DFT results

Compound & Symmetry & System & Functional & Remark & Result & measured \\
\hline
FeSe & Fm-3m, No. 225 & - & HSE06 & not the ground state & net magnetic moment μ 2.00 μB per atom & - \\
ReWS2Se2 & P-6m2, No. 187 & - & r²SCAN+rVV10 & - & density of states at the Fermi level 0.424 states/eV per atom & - \\
EuZn2Ge2 & P4/nmm & +3% biaxial strain in the (110) plane & PBEsol & - & V/N 19.6 Å^3/atom & - \\
LaNbO4 & I41/a & - & MACE-MPA-0 (machine-learned potential) & - & V/N 14.5 Å^3/atom & LaNbO4 (C2/c): volume = 13.85 Å³/atom (diffraction) \\
Sr3Ru2S7 & C2/m, No. 12 & 1 GPa & PBEsol & - & lattice constant a 6.147 Å; unit-cell edge length b 6.281 Å; lattice parameter c 13.07 Å; mass density 4.652 g/cm^3; mean nearest-neighbour distance 2.476 Å & - \\
VW2TaO8 & Cmm2 & - & SevenNet-0 (machine-learned potential) & doubtful: it relaxed to a cell whose proportions differ from the given one's by over 8%; without LO-TO splitting & highest phonon wavenumber at q = 0 (without LO–TO splitting) 702 1/cm & - \\
SnGeN2 & P2_1/c, No. 14 & - & PBE & - & formation energy from the elements 0.13 eV per atom & - \\
RhIrO4 & Pmn2_1, No. 31 & ε = +2.25% along [100], all other strain components zero & MACE-MPA-0 (machine-learned potential) & - & elastic strain energy 7.758 meV atom⁻¹; uniaxial stress (+ tensile, − compressive) 9.801 GPa & - \\
ZrMoSi & P-62m, No. 189 & 3 GPa & PBE & - & density of electronic states g(E) within roughly 0.2 eV on either side of the Fermi level 1.012 states/eV per atom & - \\
MnO2 & P42/mnm & on the lattice of PtO2 & PBEsol & - & density of states at the Fermi level 0.487 states/eV per atom; spin polarization near EF 98.40 %; maximum local spin moment 2.666 μB & unstrained MnO2 (P42/mnm): ordered moment = 2.34 μB (for Mn) \\
2H-WTe2 & P6_3/mmc, No. 194 & - & GW (G0W0 from PBE) & - & calculated bandgap 1.08 eV & WTe2 (1T', 6-layer polytype): band gap = 0.06 eV (quantum spin Hall monolayer on bilayer graphene/6H-SiC, scanning tunneling spectroscopy) \\
AlB2-type MgB2 & P6/mmm, No. 191 & +3% axial strain in the [1-100] direction & PBE & - & density of states at the Fermi level 0.236 states/eV per atom; average electron speed at the Fermi level 8.414 10⁵ m/s; elastic strain energy 10.32 meV atom⁻¹; uniaxial stress (+ tensile, − compressive) 11.58 GPa & - \\
BaCaFeH6 & F-43m, No. 216 & - & SevenNet-0 (machine-learned potential) & without LO-TO splitting & highest phonon wavenumber at q = 0 (without LO–TO splitting) 1627 1/cm & - \\
Zr3CN2 & Immm, No. 71 & -1% axial strain in the [001] direction & LDA & - & density of electronic states g(E) within roughly 0.2 eV on either side of the Fermi level 0.284 states/eV per atom & - \\
PtSn4 & P4/nbm, No. 125 & - & PBEsol & - & mass density 9.487 g/cm^3; mean nearest-neighbour distance 2.798 Å; lattice constant a 6.470 Å; lattice parameter c 5.603 Å; mean distance between the tin site and the 13 closest atoms 3.296 Å & - \\
Ni2GaSb & Pmn2_1, No. 31 & - & PBEsol & - & longest center-to-vertex distance in the Sb coordination polyhedron 2.593 Å & - \\
Cs2SnI6 & Fm-3m & - & PET-MAD-S 1.6+D3(BJ) (machine-learned potential) & - & V/N 43.0 Å^3/atom & volume = 43.67 Å³/atom (293 K, diffraction) \\
Ge4SSe2Te & Pm, No. 6 & +3% axial strain in the [010] direction & GLLB-SC & doubtful & electron band mass 0.22 m_e & - \\
CuF2 & - & atomically thin sheet, biaxial in-plane strain ε = -1.2% & r2SCAN & - & VBM depth below vacuum 7.95 eV & - \\
Li4Ti2SiGeO10 & P-4m2, No. 115 & +2.4% biaxial strain parallel to (001) & PBEsol & - & calculated bandgap 3.36 eV & - \\
Pd2Se3S & P2_1, No. 4 & +1.5% biaxial strain parallel to (001) & LDA & - & calculated bandgap 0.00 eV & - \\
CaZrPd4Bi2 & R-3m, No. 166 & +1% biaxial strain parallel to (0001) & PBEsol & - & density of electronic states g(E) within roughly 0.2 eV on either side of the Fermi level 0.262 states/eV per atom; elastic strain energy 2.313 meV atom⁻¹; average in-plane normal stress (+ tensile, − compressive) 1.820 GPa & - \\
rock-salt CsBr & - & - & PBE+D3(BJ) & without LO-TO splitting & highest phonon wavenumber at q = 0 (without LO–TO splitting) 73 1/cm & CsBr (Pm-3m): highest zone-centre phonon = 76.39 cm⁻¹ (measured phonon dispersion) \\
CdS & P6_3mc, No. 186 & keeping the CdSe lattice & LDA & - & calculated bandgap 0.51 eV & unstrained CdS (wurtzite, P63mc): band gap = 2.5 eV \\